Simulation summary

| compound | symmetry | system | observed | functional | remark | result |
|---|---|---|---|---|---|---|
| ordered Cd<sub>0.2</sub>Mg<sub>0.8</sub>O | No. 119 | biaxially strained by -2.4% in the (001) plane | - | LDA | - | effective mass of electrons 0.34 mₑ |
| HfZrO4 | Pc | - | - | PBE | - | effective mass of electrons 2.01 mₑ |
| CdPdSi | No. 69 | under 1.5 GPa | - | PBEsol | - | average volume per atom 16.5 Å³/atom |
| Hf<sub>2</sub>SnPbO<sub>6</sub> | No. 123 | under 9 GPa | - | PBEsol | - | ΔV/V -4.389 % |
| ordered Mg<sub>0.5</sub>Zn<sub>0.5</sub>O | No. 187 | biaxially strained by -2.25% in the (10-10) plane | - | r2SCAN+D3(BJ) | - | effective mass of electrons 0.28 mₑ |
| Ba<sub>2</sub>OCl<sub>2</sub> | No. 65 | - | - | RPBE | - | ΔE<sub>f</sub> -2.59 eV atom⁻¹ |
| In4SbAs3 | P3m1 | +1.6% biaxial strain in the (0001) plane, other dimensions held | - | SevenNet-l3i5 (machine-learned potential) | - | E<sub>strain</sub> 5.089 meV per atom; mean in-plane stress σ<sub>∥</sub> (positive = tensile) 1.575 GPa |
| TaHfAl<sub>4</sub>C<sub>5</sub> | No. 160 | - | - | MACE-MPA-0 (machine-learned potential) | - | average volume per atom 11.6 Å³/atom |
| K<sub>4</sub>SbTaO<sub>6</sub> | No. 143 | -1.5% uniaxial strain parallel to [0001] | - | PBE | - | E<sub>strain</sub> 1.420 meV per atom; stress along the uniaxial loading direction (positive for tension) -1.731 GPa |
| AsTaF<sub>8</sub> | No. 65 | - | - | PBE+D3(BJ) | - | ΔE<sub>f</sub> -2.55 eV atom⁻¹ |
| delta-MoN | P63mc | -2% biaxial strain in the (0001) plane | - | PBE | doubtful: the average over energy may be far from the value at the Fermi level itself, and can even change the other way | DOS near E<sub>F</sub> (about ±0.4 eV) 0.431 states/eV per atom |
| monoclinic Nb6C5 | C2/m | - | volume = 12.00 Å³/atom (diffraction) | SevenNet-0 (machine-learned potential) | - | average volume per atom 12.4 Å³/atom |
| WTiGe2Si2 | P4mm | - | - | MACE-MPA-0 (machine-learned potential) | - | incompressibility 140 GPa |
| wurtzite-derived magnesium germanium nitride | - | biaxially strained by -1.5% in the (001) plane | MgGeN2 (Pna21): band gap = 4.28 eV (film, optical transmittance) | TPSS | - | calculated minimum direct energy gap 2.748 eV |
| LiGaS2 | P-3m1 | +1.5% biaxial strain in the (0001) plane | unstrained LiGaS2 (Pna21): band gap = 4.15 eV | HSE06 | - | calculated band-gap energy 2.38 eV |
| Ca2ZrRuO6 | P4/mmm | - | - | SevenNet-0 (machine-learned potential) | not the ground state | average volume per atom 13.4 Å³/atom |